* MoFe<sub>2</sub>B<sub>4</sub> in Immm: DFT (PBEsol) lattice parameter a 2.960 angstrom, b lattice parameter 3.059 angstrom, cell length c 12.49 angstrom; vs experimental value: a = 2.987, b = 3.097, c = 12.75 Å (single crystal, 293 K, single-crystal X-ray diffraction, on the paper's own axes)
* SiO2 in I-4m2: DFT (PBEsol) lattice parameter a 7.247 angstrom, cell length c 12.22 angstrom
* HfTi<sub>2</sub>N<sub>3</sub> in Immm: DFT (PBEsol) lattice parameter a 3.056 angstrom, b lattice parameter 4.321 angstrom, cell length c 9.162 angstrom, mass density 8.682 g/cm³, average nearest-neighbor distance ⟨d<sub>NN</sub>⟩ 2.125 angstrom, shortest interatomic distance 2.107 angstrom
* SrGaSiH in P3m1: DFT (r2SCAN) lattice parameter a 4.165 angstrom, cell length c 4.991 angstrom, mass density 4.128 g/cm³; vs experimental value: a = 4.188, c = 5.003 Å (diffraction)
* In in I4/mmm: DFT (r2SCAN) (remark: doubtful: the cell's symmetry or starting geometry may have kept it from a lower structure) lattice parameter a 3.396 angstrom, cell length c 4.570 angstrom; vs experimental value: a = 3.251, c = 4.947 Å (body-centred tetragonal)
* AgBiPCl, ultrathin sheet, biaxially strained in-plane by +1%: DFT (PBEsol) lattice parameter a 3.808 angstrom, out-of-plane distance between the outermost atoms 4.440 angstrom
* CoNiGe<sub>2</sub> in Pmc2<sub>1</sub>, point defect Fe<sub>Co</sub>, 25% Fe-doped, at a (100) biaxial strain of +2% (ordered structure's axes): DFT (PBE) lattice parameter a 3.308 angstrom, b lattice parameter 6.062 angstrom, cell length c 5.405 angstrom, mean dopant–neighbour distance over the 10 closest atoms 2.580 angstrom, change in cell volume per atom -0.233 %
* GeTiO<sub>4</sub> in Cmmm: DFT (PBE) lattice parameter a 6.478 angstrom, b lattice parameter 6.505 angstrom, cell length c 2.920 angstrom, mass density 4.980 g/cm³, average nearest-neighbor distance ⟨d<sub>NN</sub>⟩ 1.930 angstrom, shortest interatomic distance 1.915 angstrom
* Al<sub>6</sub>P<sub>5</sub>N in P31m: DFT (r2SCAN) lattice parameter a 6.454 angstrom, cell length c 6.098 angstrom
* TaNb<sub>2</sub>CN<sub>2</sub> in C2, point defect B<sub>C</sub>, ε<sub>biaxial</sub> = +2.4%, strain plane (100) in the ordered-cell basis, doping level 1/4: DFT (LDA) lattice parameter a 6.331 angstrom, b lattice parameter 5.227 angstrom, cell length c 4.193 angstrom, mean dopant–neighbour distance over the 6 closest atoms 2.259 angstrom, change in cell volume per atom 0.311 %
* MoSeTe in P3m1: rev-vdW-DF2 lattice parameter a 3.418 angstrom, cell length c 27.07 angstrom, mass density 7.336 g/cm³, average nearest-neighbor distance ⟨d<sub>NN</sub>⟩ 2.611 angstrom, average interlayer spacing 6.767 angstrom
* gallium antimonide (GaSb), point defect In<sub>Ga</sub>, 1-in-16 replacement: DFT (PBE) lattice parameter a 6.246 angstrom, mean dopant–neighbour distance over the 4 closest atoms 2.832 angstrom, change in cell volume per atom 1.260 %
* MgAl2O4 in R3m, F substituting for O (site 2 of 4), 1 in 16: DFT (PBE) lattice parameter a 5.800 angstrom, cell length c 14.40 angstrom, mean dopant–neighbour distance over the 4 closest atoms 2.099 angstrom, change in cell volume per atom 3.262 %
* Zr<sub>2</sub>TiPdSi<sub>4</sub> in Pm: DFT (r2SCAN) lattice parameter a 5.037 angstrom, b lattice parameter 3.704 angstrom, cell length c 7.209 angstrom, interaxial angle β in the conventional cell 90.31 deg
* Si<sub>4</sub>GeC<sub>3</sub> in P-43m, point defect B<sub>Ge</sub>, 1-in-4 replacement: DFT (PBEsol) lattice parameter a 4.595 angstrom, mean dopant–neighbour distance over the 4 closest atoms 1.918 angstrom, change in cell volume per atom -3.664 %
* TiAlC2 in R-3m, S substituting for C, 1 in 14: DFT (PBE) lattice parameter a 3.107 angstrom, cell length c 14.91 angstrom, mean dopant–neighbour distance over the 6 closest atoms 2.382 angstrom, change in cell volume per atom 3.627 %
* NbMoC<sub>2</sub> in P-3m1, point defect Ta<sub>Nb</sub>, 11.1% Ta doping: DFT (r2SCAN) lattice parameter a 3.021 angstrom, cell length c 5.649 angstrom, mean dopant–neighbour distance over the 6 closest atoms 2.263 angstrom, change in cell volume per atom 0.002 %
* 21R-silicon carbide in R3m: DFT (PBEsol) lattice parameter a 3.081 angstrom, cell length c 52.90 angstrom; vs experimental value: a = 3.079, c = 52.89 Å (21R)
* magnesium silicon phosphide (MgSiP<sub>2</sub>) in Pna2<sub>1</sub>: DFT (PBE) lattice parameter a 6.617 angstrom, b lattice parameter 8.082 angstrom, cell length c 6.382 angstrom, mass density 2.225 g/cm³, average nearest-neighbor distance ⟨d<sub>NN</sub>⟩ 2.328 angstrom, shortest interatomic distance 2.252 angstrom; vs experimental value: MgSiP2 (chalcopyrite, I-42d): density = 2.296 g/cm³ (X-ray)
* ordered In<sub>0.5</sub>Al<sub>0.5</sub>P<sub>0.5</sub>As<sub>0.5</sub> in P3m1: DFT (PBE) lattice parameter a 4.108 angstrom, cell length c 6.804 angstrom, mass density 4.137 g/cm³, average nearest-neighbor distance ⟨d<sub>NN</sub>⟩ 2.500 angstrom, mean separation ⟨d⟩ between aluminum and its 4 closest neighbors 2.471 angstrom
* GaAlInP3 in P3m1, Mg substituting for Al, 1 in 4: DFT (PBEsol) lattice parameter a 3.960 angstrom, cell length c 9.787 angstrom, mean dopant–neighbour distance over the 4 closest atoms 2.488 angstrom, change in cell volume per atom 1.043 %
* ordered InP<sub>0.5</sub>As<sub>0.5</sub> in R-3m: DFT (r2SCAN) lattice parameter a 3.934 angstrom, cell length c 19.58 angstrom, mass density 6.370 g/cm³, average nearest-neighbor distance ⟨d<sub>NN</sub>⟩ 2.776 angstrom, shortest interatomic distance 2.755 angstrom
* ordered HfTa<sub>0.5</sub>Nb<sub>0.5</sub>N<sub>2</sub> in P3m1, point defect W<sub>Ta</sub>, 1-in-4 replacement: DFT (PBE) lattice parameter a 3.048 angstrom, cell length c 11.08 angstrom, mean dopant–neighbour distance over the 6 closest atoms 2.202 angstrom, change in cell volume per atom -0.362 %
* rock-salt lutetium monoselenide in Fm-3m, point defect Zr<sub>Lu</sub>, 1-in-16 replacement: DFT (PBE) lattice parameter a 5.628 angstrom, mean dopant–neighbour distance over the 6 closest atoms 2.841 angstrom, change in cell volume per atom -0.205 %